Calculated properties

r²SCAN gives TlBr (space group Cmcm) a theoretical direct band gap of 2.544 eV. In experiments on TlBr (CsCl structure, Pm-3m), the smallest direct gap is 3.02 eV (4.2 K, X6+ to X6-).
SevenNet-0 (machine-learned potential) predicts that TiCoCu2Al8 (space group P422) has a bulk elastic modulus of 99 GPa.
GGA-PBE gives Ni6InSi6 (space group P6/mmm, no. 191) an a-axis lattice constant of 4.960 Å and a c of 7.743 Å.
GGA-PBE predicts that NbTaV2Si4 (space group Pmmm, no. 47) has a D(E) averaged from about 0.2 eV below to about 0.2 eV above EF of 0.590 states/eV per atom.
GGA-PBEsol gives Ti2N2O (space group Cmc21) (+0.75% biaxial strain in the (010) plane) a theoretical direct band gap of 2.150 eV.
PET-OMat-S (machine-learned potential) gives La3Al3N2O6 (space group Cm) (-1.2% uniaxial strain along [001]) a mean atomic volume of 15.3 Å³/atom.
PET-OMat-S (machine-learned potential) gives Be3CoO4 (space group I-42m, no. 121) a modulus of rigidity (Hill average) of 97.35 GPa, a VRH-averaged elastic modulus E of 246.0 GPa, an elastic stiffness c11 of 262.6 GPa, an elastic stiffness c12 of 125.3 GPa, an elastic stiffness c13 of 133.9 GPa and an elastic stiffness c33 of 249.2 GPa.
r²SCAN gives TiTaGe2Si2 (space group F222, no. 22) (+3% shear strain between [010] and [001]) a D(E) averaged from about 0.2 eV below to about 0.2 eV above EF of 0.271 states/eV per atom, an E_strain of 3.978 meV/atom and a shear stress τ of 2.808 GPa.
GGA-PBE gives Ge7Si3 (space group R3m, no. 160) (at 1 GPa) a theoretical direct band gap of 0.454 eV.
GGA-PBEsol predicts that NaBaTiBiO6 (space group F-43m, no. 216) (on the lattice of NaBaZrBiO6) (remark: doubtful: the gap is so narrow that the bands may be crossed or inverted) has a theoretical band gap of 0.11 eV.
r²SCAN gives BaSrMn2O6 (space group Fm-3m, no. 225) (remark: not the ground state; doubtful) a D(E) averaged from about 0.2 eV below to about 0.2 eV above EF of 0.187 states/eV per atom and a spin polarization near EF of -10.40 %.
GGA-PBEsol gives PtPd2NiSi4 (space group Pm) (-1.5% biaxial strain in the (001) plane) an a-axis lattice constant of 5.362 Å, a b of 3.413 Å, a c of 6.016 Å, a density of 8.734 g/cc, a mean NN distance of 2.365 Å and a shortest Ni–neighbor distance in the first coordination shell of 2.337 Å.
PBE+U predicts that Tl2Ti3VO9 (space group C2/m, no. 12) has an a-axis lattice constant of 20.30 Å, a b of 3.827 Å, a c of 12.13 Å and an angle between the a and c axes of the conventional cell of 110.8 deg.
r²SCAN predicts that α-BiB3O6 (-2.4% uniaxial strain along [001]) has a lowest optical phonon frequency at Γ (imaginary shown as negative) of 134.9 1/cm, a relative permittivity εr (electronic contribution, averaged over directions) of 3.354 and a static refractive index n(0) averaged over directions of 1.831. When unstrained BiB3O6 (C2) is measured, the refractive index is 1.7585 (single crystal, least principal value). When unstrained BiB3O6 (monoclinic, C2) is measured, the electronic permittivity is 2.9 (single crystal, along b, 300 K, polarized IR reflectivity).
TPSS predicts that Ta4WN5 (space group P-6m2, no. 187) has a theoretical band gap of 0.00 eV.
GGA-PBE gives FeSi (space group F-43m) a theoretical band gap of 0.00 eV. Experimentally, FeSi (P213) has a band gap of 0.04 eV (approximate value, correlation-induced gap).
MACE-MPA-0 (machine-learned potential) gives RuCo2NiSi8 (space group R3m, no. 160) (-1% uniaxial strain along [1-100]) an E_strain of 0.417 meV/atom and a σ (uniaxial, tension positive) of -0.991 GPa.
MACE-MPA-0 (machine-learned potential) gives hexagonal CdTe (started as wurtzite) a modulus of rigidity (Hill average) of 11.72 GPa, a VRH-averaged elastic modulus E of 31.44 GPa, an elastic stiffness c11 of 49.78 GPa, an elastic stiffness c12 of 28.60 GPa, an elastic stiffness c13 of 20.29 GPa and an elastic stiffness c33 of 60.00 GPa. Measurements on CdTe (F-43m) find a shear modulus of 14.2 GPa and a Young's modulus of 38 GPa (polycrystal, 298 K).
GGA-PBE gives a 2D form of CdZnCl4 (+2.4% biaxial strain in its plane) an ionization potential (IP) of 7.97 eV.
GGA-PBE predicts that ZnPb2WO5 (space group P3m1, no. 156) has a theoretical band gap of 0.00 eV.
GGA-PBEsol predicts that Si5C3Ge2 (space group R3m, no. 160) (+1% biaxial strain in the (0001) plane) has a mean atomic volume of 13.7 Å³/atom.
r2SCAN+D3(BJ) predicts that SnTaS4 (space group P3m1, no. 156) has a density of 5.556 g/cc, a mean NN distance of 2.512 Å, an a-axis lattice constant of 3.517 Å, a c of 11.94 Å and an average distance from the Ta site to its 6 nearest neighbors of 2.495 Å.
GGA-PBEsol gives FeCo (space group Pm-3m, no. 221) a net magnetic moment μ of 2.21 μB per atom. As measured, FeCo (Pm-3m) has a saturation moment per atom of 2.5 μB (0 K).
vdW-DF predicts that Sn2SiGe3 (space group P3m1, no. 156) (remark: doubtful: it includes the strain energy of another functional's geometry) has an E_form of 0.16 eV per atom.
LDA predicts that TiO2 (space group P42/mnm) (on the lattice of HfO2) has a theoretical direct band gap of 1.474 eV. In experiments on unstrained TiO2 (rutile, P42/mnm), the smallest direct gap is 3.2 eV.
GGA-PBEsol gives Sn3Ge3Se3TeS2 (space group Amm2, no. 38) (at 1 GPa) a mean atomic volume of 23.6 Å³/atom.
GGA-PBEsol predicts that Mg2ZnO3 (space group P-3m1, no. 164) (-1% biaxial strain in the (11-20) plane) has a lowest optical phonon frequency at Γ (imaginary shown as negative) of 144.4 1/cm and a relative permittivity εr (electronic contribution, averaged over directions) of 3.693.
LDA predicts that MnCrGa2 (space group Fm-3m, no. 225) (+1.5% shear strain between [110] and [001]) has a D(E) averaged from about 0.2 eV below to about 0.2 eV above EF of 0.736 states/eV per atom, a Fermi velocity averaged over the Fermi surface of 3.197 10⁵ m/s, a spin polarization near EF of -53.15 %, a max. atomic spin moment ms of 1.999 Bohr magnetons, an E_strain of 0.789 meV/atom and a shear stress τ of 1.388 GPa.
rev-vdW-DF2 gives WMo3O12 (space group Pm, no. 6) (-0.75% biaxial strain in the (001) plane) a longest W bond length in the first coordination shell of 2.038 Å and a perpendicular strain ε⊥ along the (001) normal of 1.282 %.
GFN1-xTB (tight binding) predicts that MoSSe (space group P-6m2, no. 187) (-0.75% biaxial strain in the (0001) plane) (remark: doubtful: it relaxed to a cell whose proportions differ from the given one's by over 8%) has a mean atomic volume of 18.7 Å³/atom.
HSE06@PBE gives paraelectric LiNbO3 (space group R-3c, no. 167) a theoretical direct band gap of 4.675 eV. Measurements on LiNbO3 (R3c) find a smallest direct gap of 3.9 eV (single crystal, 298 K, direct transition).
r²SCAN gives α-TiO (+2% biaxial strain in the (001) plane, other dimensions held) an E_strain of 13.14 meV/atom and an average in-plane stress (tensile positive) of 9.666 GPa.